Task: estimate the DFT-PBEsol result for the cubic CsKSe(1 1 0) surface (space group F-43m, cubic) (slab thickness = 5.7 Å).
Answer: computed direct band gap 1.815 eV

Task: estimate the DFT-PBEsol result for the rhombohedral ordered AlP0.5As0.5(11-20) surface (space group R3m, rhombohedral) (slab thickness = 3.9 Å).
Answer: computed direct band gap 2.149 eV

Q: What does PBE0@PBE give for the monoclinic BiS2(0 0 1) surface (space group C2/m, monoclinic) (slab thickness = 22.0 Å)?
A: The computed direct band gap is 2.533 eV.

Task: estimate the r²SCAN+rVV10 result for the cubic Cu4OSe(1 1 0) surface (space group P-43m, cubic) (slab thickness = 13.2 Å).
Answer: computed direct band gap 0.599 eV

Task: estimate the hybrid DFT (HSE06) result for the (010) surface of MgCd3O4 (space group Cm) (8.9 Å film).
Answer: computed direct band gap 2.226 eV

Q: What does GLLB-SC give for the α-TeO2(0 0 1) surface (slab thickness = 9.3 Å)?
A: The computed direct band gap is 4.300 eV.
Measurements on bulk TeO2 (alpha-TeO2 (paratellurite), P41212) find a smallest direct gap of 3.79 eV (powder, diffuse reflectance spectroscopy).

Q: What does DFT-PBEsol give for the orthorhombic ordered In0.5Al0.5N(1 0 0) surface (space group Pna21, orthorhombic) (slab thickness = 11.4 Å)?
A: The computed direct band gap is 1.171 eV.
In the lab, In0.5Al0.5N (alloy, wurtzite, P63mc) shows an optical gap of 2.56 eV (film, sputtered on sapphire, degenerate n-type 10^20-10^21 cm-3, Burstein-Moss shifted).

Task: estimate the HSE06@PBE result for a slab model of the (10-10) surface of MgCd2Zn3O6 (t_film ≈ 10 Å, surface ∥ parent {11-20}_hex, Hg replacing the outermost Cd).
Answer: computed direct band gap 2.598 eV